First-principles data

CuAl (Pm-3m) by DFT (PBE) => volume per atom 13.4 Å3/atom [experiment: CuAl (C2/m): volume 14.03 Å³/atom (diffraction)]
β-GaS (P63/mmc) by PBE+D3(BJ) => volume per atom 21.8 Å3/atom [experiment: volume 21.57 Å³/atom (diffraction)]
PtSeTe (No. 156) by PET-OMat-S (machine-learned potential) => volume per atom 23.6 Å3/atom
GaAlNAs (P3m1) by DFT (PBEsol) => volume per atom 16.1 Å3/atom
BaSrHf2O6 (No. 65) by DFT (PBE) => volume per atom 14.4 Å3/atom
AlInB10As12 (Cm) by DFT (PBE) => volume per atom 15.9 Å3/atom
Co (Fm-3m) by CHGNet 0.3.0 (machine-learned potential) => volume per atom 10.8 Å3/atom [experiment: volume 11.13 Å³/atom (diffraction)]
AlNbO4 (No. 65) by SevenNet-0 (machine-learned potential) => volume per atom 10.7 Å3/atom
Si2SeS3 (No. 8) by PBE+D3(BJ) => volume per atom 24.6 Å3/atom
Ta2MoCo (Fm-3m) by DFT (PBE) => volume per atom 15.7 Å3/atom
La2AuZn (No. 123) by PET-OMat-S (machine-learned potential) => volume per atom 26.8 Å3/atom
antiperovskite Mn3AgN by DFT (PBE) => volume per atom 12.9 Å3/atom [experiment: volume 12.99 Å³/atom (diffraction)]
Mo3CrN4 (P-6m2) by r2SCAN meta-GGA => volume per atom 9.5 Å3/atom
RuCo6 (No. 12) by DFT (PBEsol) => volume per atom 10.7 Å3/atom
ilmenite-type MgSnO3 (No. 148) by MACE-MPA-0 (machine-learned potential) => volume per atom 11.7 Å3/atom
FeCoNi (No. 107) by SevenNet-0 (machine-learned potential) (remark: doubtful: it relaxed to a cell whose proportions differ from the given one's by over 8%) => volume per atom 10.9 Å3/atom